[DFT-r2SCAN] Ta2NbWC4 (R3m): density of states within about 0.2 eV of the Fermi level = 0.332 states/eV per atom
[PBE+D3] RbPbI2Br (P4/mmm), at 1 GPa: volume = 45.3 Å³ per atom
[PBE0] ordered Al1.5Ga0.5O3 (R3): calculated band gap = 7.15 eV [experiment: Al1.5Ga0.5O3 (alloy, R-3c): band gap = 7.88 eV (film, XPS energy-loss onset)]
[MACE-MPA-0 (machine-learned potential)] zinc-blende AlP (F-43m): volume = 20.7 Å³ per atom
[DFT-r2SCAN] WMoS4, sheet: calculated band gap = 1.80 eV
[rev-vdW-DF2] NbWSe2Te2 (P3m1), +1.5% biaxial strain in the (0001) plane: strain normal to the (0001) plane = -0.772 %
[DFT-PBEsol] ordered Ba0.5Sr0.5NbO3 (P4/mmm), (001) biaxial strain, ε = -2.25%: strain normal to the (001) plane = 1.517 %
[DFT-PBEsol] ordered In0.5Ga0.5N (Cm), (010) biaxial strain, ε = -0.75%: longest distance from N to its first shell of neighbours = 2.184 Å, strain normal to the (010) plane = 0.600 %